Measurements on WSSe (P3m1) find an optical gap of 1.9 eV (film, 1 layer, 0 K, photoluminescence). At the HSE06 level, 2H-WSSe (P6₃mc, #186) shows a calculated band gap of 1.47 eV.
At the PBEsol level, a (001)-oriented surface of ferruccite (sodium tetrafluoroborate) (Cmcm, #63) (slab thickness = 6.9 Å) shows a calculated band gap of 7.83 eV.
Measurements on bulk MoIr (Pmma) find a band gap of 0 eV (a metal, no gap). At the revPBE level, the (10-10) surface of MoIr (R-3m) (6.3 Å film) shows a calculated band gap of 0.00 eV.
According to r2SCAN, a (110) film of TiFe (about 12 Å thick, with Ru for the outermost Fe) has a calculated band gap of 0.00 eV.
In the lab, LuN (Fm-3m) shows a band gap of 1.6 eV (rock-salt). According to HSE06, lutetium nitride (LuN) (Fm3̄m, #225) has a calculated band gap of 1.06 eV.
Experimentally, MoSSe (P3m1) has an optical gap of 1.78 eV (film, 1 layer, 0 K, photoluminescence of the neutral exciton). At the HSEsol level, 3R-MoSSe (R3m, #160) shows a calculated band gap of 1.15 eV.
According to r2SCAN, Al₃Ga₂InSb₆ (C2, #5) has a calculated band gap of 0.74 eV.
At the PBE+D3(BJ) level, a free-standing 2D crystal of SnTaS₂Se₂ (Pm, #6) (2 layers thick) shows a calculated band gap of 0.00 eV.
At the r2SCAN level, a (101̄0)-oriented surface of Sn₂CGe (P6₃mc, #186) (slab thickness = 16.9 Å) shows a calculated band gap of 0.00 eV.
According to r2SCAN+SOC, a free-standing 2D crystal of GaTlTeS (R3m, #160) (1 monolayer) (remark: doubtful: so small a gap may close between the k-points) has a calculated band gap of 0.04 eV.
As measured, InCuSSe (alloy, I-42d) has a band gap of 1.2 eV. According to optB88-vdW, InCuSSe (Cc, #9) (remark: doubtful: the gap is so narrow that the bands may be crossed or inverted) has a calculated band gap of 0.02 eV.
According to PBE+D3(BJ), PbSn₃Cs₄Cl₁₂ (Im3̄m, #229) has a calculated band gap of 0.94 eV.
Measurements on bulk Sc2O3 (Ia-3) find a band gap of 5.9 eV (single crystal). At the HSE06 level, the (11-20) surface of Sc2O3 (P-3m1) (10.1 Å film) shows a calculated band gap of 4.38 eV.
In the lab, bulk MgCl2 (R-3m) shows a band gap of 7.5 eV (estimated from Cl K X-ray emission and absorption spectra). According to r2SCAN+D3(BJ), a free-standing 2D crystal of β-magnesium chloride (P3̄m1, #164) (4 layers thick) has a calculated band gap of 6.57 eV.
According to HSE06@PBE, a free-standing 2D crystal of ordered WS₁.₇₅Te₀.₂₅ (Cm, #8) (1 monolayer) has a calculated band gap of 2.34 eV.
At the HSE06@PBE level, a (112̄0)-oriented surface of ordered Ge₀.₂₅Si₀.₇₅ (R3m, #160) (H-passivated thin film, t = 11.6 Å) shows a calculated band gap of 1.55 eV.